formula	symmetry	system	method	remark	result	measured
Pd6TaTe	P4/mmm, #123	-	r²SCAN+SOC	-	electronic DOS in a window of about ±0.4 eV centered on the Fermi energy 0.475 states/eV per atom	-
Bi2Hf3P2Zr	P3m1, #156	(11-20)-oriented surface, 9.5 Å thin film	PBEsol	-	WF 4.07 eV	-
NbW2MoS8	Pmm2	neutral W vacancy (site 1 of 2), 24-atom cell	r²SCAN+D3(BJ)	-	average displacement of first-nearest-neighbor atoms away from the defect site 0.041 Å; largest displacement of a host atom 0.114 Å	-
Au4S3Tl2	Pmmn, #59	nickel atom occupying a gold lattice site (Ni(Au)) (site 2 of 2), 1/16 substitution	GW (G0W0 from r²SCAN)	-	calculated widest gap in the density of states around E_F 0.761 eV; calculated highest occupied to lowest unoccupied eigenvalue gap 0.761 eV	undoped Au4S3Tl2 (phase not stated): band gap = 1.63 eV (direct)
TeY8	P-62m, #189	bismuth atom occupying an yttrium lattice site (Bi(Y)) (12-fold site), 1/24 substitution	LDA	doubtful: it includes the strain energy of another functional's geometry	ΔE_sub -0.88 eV	-
Rh3Y7	P63mc, #186	neutral yttrium monovacancy (V(Y)) (site 2 of 3), 40-atom simulation cell	r²SCAN	-	average displacement of first-nearest-neighbor atoms away from the defect site 0.008 Å; largest displacement of a host atom 0.142 Å	-
BiTeCl	P63mc	sheet, 1 layer	rev-vdW-DF2	-	cleaving energy 0.27 J/m^2	-
Ta2Mo2Se5Te3	P3m1	neutral Ta-on-Mo antisite (next to 6 Se), 36-atom cell, from the pure elements	HSE06	doubtful: it includes the strain energy of another functional's geometry	formation energy -0.87 eV	-
Sn4Hg2S3Te3	Pm	-	r²SCAN	-	calculated E_gap 0.62 eV	-
Hf6PtSe2	P-62m	(10-10) surface, 19.2 Å film	r²SCAN	-	average nearest-neighbour interatomic distance 2.750 Å; slab thickness between the outermost nuclei 17.70 Å; shortest interatomic distance d_min 2.606 Å	-
Sc5Ni	P-1	-	PBEsol	-	electronic DOS in a window of about ±0.4 eV centered on the Fermi energy 1.337 states/eV per atom	-
AsAuSr	P-6m2, #187	-	HSE12s	-	calculated E_gap 0.00 eV	-
MoNi2Si3	R3m	Nb substituting for Mo, 1 in 4	r²SCAN+SOC	-	electronic DOS in a window of about ±0.4 eV centered on the Fermi energy 0.410 states/eV per atom	-
Al4NiRh5	P4/mmm, #123	(110)-oriented surface, 8.4 Å thin film	PBEsol	-	WF 4.87 eV	-
Sc5In2AlN8	C222	neutral Al-on-In antisite, 48-atom cell, from the pure elements	r²SCAN+rVV10	-	formation energy -2.67 eV	-
Ba5BiSn2	Fmmm, #69	phosphorus atom occupying a bismuth lattice site (P(Bi)), 1/4 substitution	HSE06	doubtful: it includes the strain energy of another functional's geometry	ΔE_sub 0.77 eV	-
Fe4Mn3	R3, #146	-	r²SCAN+rVV10	-	electronic DOS in a window of about ±0.4 eV centered on the Fermi energy 0.942 states/eV per atom; spin polarization P close to the Fermi level 46.54 %; maximum local spin moment 2.528 μ_B	-
YCrPt6	P4/mmm	Au substituting for Pt (next to 8 Pt and 4 Y), 1 in 24	r²SCAN	-	lattice constant a 4.010 Å; c 8.028 Å; average distance from the dopant site to its 12 nearest neighbors 2.911 Å; relative variation of the volume per atom 0.496 %	-
CaZnAsCl	-	sheet	r²SCAN	-	ionization potential 5.05 eV	-
orthorhombic lanthanum disulphide	-	(100)-oriented surface, 12.1 Å thin film	HSE06	-	surface formation energy 0.96 J/m^2	-
Cu3In	P63/mmc, #194	-	r²SCAN	-	ΔH_f -0.01 eV/atom	-
AlGaIn6P8	R3m, #160	-	r²SCAN	-	lattice constant a 4.097 Å; c 80.50 Å	-
aluminium tetraoxycarbide	Cmc21, #36	-	r²SCAN	-	ΔH_f -2.57 eV/atom	formation enthalpy = -2303 kJ/mol (powder, 298.15 K, vapour pressure measurements)
Ti2TaNi2Al5	P4/mbm	(101) surface, 3.6 Å film	HSE06	doubtful: the gap is so narrow that the bands may be crossed or inverted	calculated E_gap 0.08 eV	-
MgNi2Zr	Amm2, #38	(010)-oriented surface, 10.1 Å thin film	r²SCAN	-	surface formation energy 1.73 J/m^2	-
Sr2NiO3Cl	-	(100) film, about 8 Å thick	PBEsol+DMFT	-	calculated E_gap 0.00 eV	-
Ag8Sc	I4/mmm, #139	(100)-oriented surface, 8.6 Å thin film	PBEsol	-	calculated E_gap 0.00 eV	-
LaNi4Pt	Cmmm, #65	-	HSE06	-	net spin moment 0.44 μB/atom	-
Ga4Ir4Sr3	I-42m, #121	-	r²SCAN	-	lattice constant a 7.750 Å; c 7.752 Å	-
B2CoMg2Rh5	P4/mbm, #127	neutral cobalt monovacancy (V(Co)), 40-atom simulation cell	r²SCAN	-	average displacement of first-nearest-neighbor atoms away from the defect site -0.041 Å; largest displacement of a host atom 0.116 Å	-
Ag12BiSbSn2	I4/mmm, #139	-	PET-OMAD-S (machine-learned potential)	-	ΔH_f 0.00 eV/atom	-
MnNi3	I4/mmm, #139	(100)-oriented surface, 3.5 Å thin film	HSE06	-	electronic DOS in a window of about ±0.2 eV centered on the Fermi energy 0.192 states/eV per atom; spin polarization P close to the Fermi level -23.28 %; maximum local spin moment 4.253 μ_B	-